Calculated properties

## CeCu2Si2 [I4/mmm]
r2SCAN results
unit cell dimension a: 4.066 Å
unit-cell parameter c: 9.748 Å
density: 6.663 g/cm^3
average nearest-neighbor distance: 2.522 Å
shortest bond length from Cu to its first coordination sphere: 2.391 Å
first-shell Cu bond distance (max.): 2.391 Å
experiment: a = 4.1, c = 9.91 Å (X-ray powder diffraction)

## NbSi [Cmmm]
r2SCAN results
unit cell dimension a: 3.559 Å
unit cell dimension b: 4.681 Å
unit-cell parameter c: 3.764 Å
density: 6.407 g/cm^3
average nearest-neighbor distance: 2.590 Å
closest interatomic contact involving niobium: 2.590 Å

## orthorhombic UFeS3 [Cmcm]
PBEsol results
unit cell dimension a: 3.629 Å
unit cell dimension b: 10.35 Å
unit-cell parameter c: 8.433 Å
density: 8.177 g/cm^3
average nearest-neighbor distance: 2.364 Å
shortest bond length from Fe to its first coordination sphere: 2.256 Å

## orthorhombic BrI [Cmcm], (001) biaxial strain, ε = -2%
HSE06+D3 results
unit cell dimension a: 7.319 Å
unit cell dimension b: 5.192 Å
unit-cell parameter c: 8.612 Å
density: 4.198 g/cm^3
average nearest-neighbor distance: 2.713 Å
shortest bond length from Br to its first coordination sphere: 2.713 Å
experiment: unstrained BrI (Cmc21): density 4.4157 g/cm³ (273 K)

## monoclinic Hf2ReS3Se3 [Cm]
r2SCAN+rVV10 results
unit cell dimension a: 12.90 Å
unit cell dimension b: 3.424 Å
unit-cell parameter c: 10.24 Å
density: 7.414 g/cm^3
average nearest-neighbor distance: 2.515 Å
conventional unit-cell parameter β: 119.8 °

## trigonal Mg3Cu2Zn2P4 [P-3m1]
r2SCAN results
unit cell dimension a: 3.910 Å
unit-cell parameter c: 13.48 Å
density: 4.231 g/cm^3
average nearest-neighbor distance: 2.452 Å
shortest bond length from Zn to its first coordination sphere: 2.392 Å
first-shell Zn bond distance (max.): 2.854 Å

## tetragonal KLiCrO4 [I-4], (001) biaxial strain, ε = -1%
HSE06 results
unit cell dimension a: 5.501 Å
unit-cell parameter c: 8.116 Å
density: 2.191 g/cm^3
average nearest-neighbor distance: 1.837 Å
shortest bond length from O to its first coordination sphere: 1.629 Å
first-shell O bond distance (max.): 1.629 Å

## trigonal Hf4ZrS9Te [P3m1]
rev-vdW-DF2 results
unit cell dimension a: 3.643 Å
unit-cell parameter c: 29.70 Å
density: 5.942 g/cm^3
average nearest-neighbor distance: 2.569 Å

## orthorhombic Hf4TiAl3 [Fmmm], (001) biaxial strain, ε = +1.5%
r2SCAN results
unit cell dimension a: 6.248 Å
unit cell dimension b: 8.049 Å
unit-cell parameter c: 12.17 Å
density: 9.145 g/cm^3
average nearest-neighbor distance: 2.949 Å
shortest bond length from Ti to its first coordination sphere: 2.964 Å

## Fe5Co3PtNi [P4mm]
PBEsol results
unit cell dimension a: 2.687 Å
unit-cell parameter c: 15.85 Å
density: 10.30 g/cm^3
average nearest-neighbor distance: 2.442 Å
shortest bond length from Pt to its first coordination sphere: 2.659 Å
first-shell Pt bond distance (max.): 2.687 Å

## monoclinic AuCu3Sn4 [C2/m], (100) biaxial strain, ε = -1.6%
r2SCAN results
unit cell dimension a: 12.61 Å
unit cell dimension b: 4.153 Å
unit-cell parameter c: 7.139 Å
density: 9.269 g/cm^3
average nearest-neighbor distance: 2.609 Å
shortest bond length from Sn to its first coordination sphere: 2.640 Å

## MoCr4Al [F-43m]
r2SCAN results
unit cell dimension a: 6.723 Å
density: 7.235 g/cm^3
average nearest-neighbor distance: 2.511 Å
shortest bond length from Al to its first coordination sphere: 2.787 Å
first-shell Al bond distance (max.): 2.911 Å

## monoclinic Zn3AsCl3 [Pm]
r2SCAN results
unit cell dimension a: 6.548 Å
unit cell dimension b: 4.035 Å
unit-cell parameter c: 6.730 Å
density: 3.528 g/cm^3
average nearest-neighbor distance: 2.352 Å
conventional unit-cell parameter β: 92.60 °

## monoclinic FePSe [P2_1/c], [001] axis strained uniaxially by +1.5%
HSE06 results
unit cell dimension a: 5.657 Å
unit cell dimension b: 5.670 Å
unit-cell parameter c: 5.807 Å
density: 6.430 g/cm^3
average nearest-neighbor distance: 2.288 Å
shortest bond length from P to its first coordination sphere: 2.287 Å
experiment: unstrained FePSe (arsenopyrite type, P21/c): density 6.2 g/cm³ (298 K, X-ray density)

## orthorhombic Ta3Nb2C5 [Immm], (010) biaxial strain, ε = +0.75%
r2SCAN results
unit cell dimension a: 3.181 Å
unit cell dimension b: 4.464 Å
unit-cell parameter c: 15.92 Å
density: 11.59 g/cm^3
average nearest-neighbor distance: 2.232 Å
shortest bond length from Nb to its first coordination sphere: 2.232 Å

## Ti3Nb2Ru3 [Cmmm]
r2SCAN results
unit cell dimension a: 6.273 Å
unit cell dimension b: 8.743 Å
unit-cell parameter c: 4.499 Å
density: 8.515 g/cm^3
average nearest-neighbor distance: 2.687 Å
shortest bond length from Ru to its first coordination sphere: 2.684 Å

## trigonal Sc2CI2 [P-3m1], (0001) biaxial strain, ε = -1.5%
HSE06+D3 results
unit cell dimension a: 3.578 Å
unit-cell parameter c: 10.24 Å
density: 5.203 g/cm^3
average nearest-neighbor distance: 2.594 Å
shortest bond length from Sc to its first coordination sphere: 2.382 Å
first-shell Sc bond distance (max.): 2.382 Å

## orthorhombic Cu2CdGeS2Te2 [Ama2], (100) biaxial strain, ε = +2.4%
r2SCAN results
unit cell dimension a: 7.885 Å
unit cell dimension b: 8.515 Å
unit-cell parameter c: 11.79 Å
density: 5.296 g/cm^3
average nearest-neighbor distance: 2.447 Å
shortest bond length from Ge to its first coordination sphere: 2.343 Å

## paraelectric LiTaO3
HSE06 results
unit cell dimension a: 5.173 Å
unit-cell parameter c: 13.69 Å
density: 7.410 g/cm^3
average nearest-neighbor distance: 1.968 Å
experiment: a = 5.22, c = 13.763 Å (trigonal); LiTaO3 (R3c): density 7450 kg/m³ (single crystal, trigonal 3m)

## Nb2VNi [Ama2]
r2SCAN results
unit cell dimension a: 4.985 Å
unit cell dimension b: 6.961 Å
unit-cell parameter c: 6.936 Å
density: 8.153 g/cm^3
average nearest-neighbor distance: 2.521 Å
shortest bond length from V to its first coordination sphere: 2.441 Å

## trigonal NiAg4Al5 [P3m1], (0001) biaxial strain, ε = -3%
r2SCAN results
unit cell dimension a: 2.794 Å
unit-cell parameter c: 22.37 Å
density: 6.865 g/cm^3
average nearest-neighbor distance: 2.685 Å
shortest bond length from Al to its first coordination sphere: 2.446 Å
first-shell Al bond distance (max.): 2.836 Å

## scheelite-type ZrSiO4
HSE06 results
unit cell dimension a: 4.730 Å
unit-cell parameter c: 10.49 Å
density: 5.188 g/cm^3
average nearest-neighbor distance: 1.731 Å
experiment: a = 4.712 Å (scheelite), density 5.19 g/cm³ (scheelite type)

## hexagonal CsY2TlTe4 [P-6m2], (0001) biaxial strain, ε = -1.2%
HSE06 results
unit cell dimension a: 4.424 Å
unit-cell parameter c: 17.25 Å
density: 5.825 g/cm^3
average nearest-neighbor distance: 3.223 Å
shortest bond length from Tl to its first coordination sphere: 3.489 Å
first-shell Tl bond distance (max.): 3.489 Å

## tetragonal Y3Ta2N5O2 [I4/mmm], P = 5 GPa
HSE06 results
unit cell dimension a: 3.982 Å
unit-cell parameter c: 19.51 Å
density: 7.846 g/cm^3
average nearest-neighbor distance: 2.097 Å
shortest bond length from N to its first coordination sphere: 1.960 Å
first-shell N bond distance (max.): 1.997 Å

## monoclinic BaAl4O7 [C2/c], [001] axis strained uniaxially by +3.6%
HSE06 results
unit cell dimension a: 13.16 Å
unit cell dimension b: 9.176 Å
unit-cell parameter c: 5.820 Å
density: 3.510 g/cm^3
average nearest-neighbor distance: 1.824 Å
shortest bond length from Al to its first coordination sphere: 1.722 Å

## monoclinic InTaO4, [100] axis strained uniaxially by -2%
PBEsol results
unit cell dimension a: 4.744 Å
unit cell dimension b: 5.862 Å
unit-cell parameter c: 5.203 Å
density: 8.259 g/cm^3
average nearest-neighbor distance: 1.966 Å
shortest bond length from In to its first coordination sphere: 2.128 Å
experiment: InTaO4 (P2/c): a = 4.832 Å (powder XRD, on the paper's own axes)

## tetragonal CrNi6Sb [P4/mmm]
r2SCAN results
unit cell dimension a: 3.626 Å
unit-cell parameter c: 7.175 Å
density: 9.258 g/cm^3
average nearest-neighbor distance: 2.510 Å

## tetragonal V7Rh [I4/mmm], (001) biaxial strain, ε = -1%
r2SCAN results
unit cell dimension a: 4.167 Å
unit-cell parameter c: 12.04 Å
density: 7.297 g/cm^3
average nearest-neighbor distance: 2.540 Å
shortest bond length from V to its first coordination sphere: 2.526 Å
first-shell V bond distance (max.): 3.068 Å

## orthorhombic SnSSe [Ima2], 71% unlike-species pairs, Ima2 ordering
r2SCAN+D3(BJ) results
unit cell dimension a: 6.542 Å
unit cell dimension b: 9.093 Å
unit-cell parameter c: 6.303 Å
density: 4.070 g/cm^3
average nearest-neighbor distance: 2.465 Å

## Ti2PtSiGe [I4/m]
r2SCAN results
unit cell dimension a: 8.906 Å
unit-cell parameter c: 7.663 Å
density: 8.557 g/cm^3
average nearest-neighbor distance: 2.470 Å

## orthorhombic MnFe3Pd3Ni [Pmm2], (001) biaxial strain, ε = +2.4%
r2SCAN results
unit cell dimension a: 2.789 Å
unit cell dimension b: 3.726 Å
unit-cell parameter c: 10.66 Å
density: 9.003 g/cm^3
average nearest-neighbor distance: 2.607 Å
shortest bond length from Ni to its first coordination sphere: 2.553 Å

## monoclinic NaSbS2 [C2/m], (001) biaxial strain, ε = +1.5%
r2SCAN results
unit cell dimension a: 12.90 Å
unit cell dimension b: 5.633 Å
unit-cell parameter c: 5.860 Å
density: 3.646 g/cm^3
average nearest-neighbor distance: 2.578 Å
shortest bond length from Sb to its first coordination sphere: 2.416 Å
experiment: unstrained NaSbS2 (β, NaCl type, high-temperature modification, Fm-3m): density 3.6 g/cm³ (X-ray density)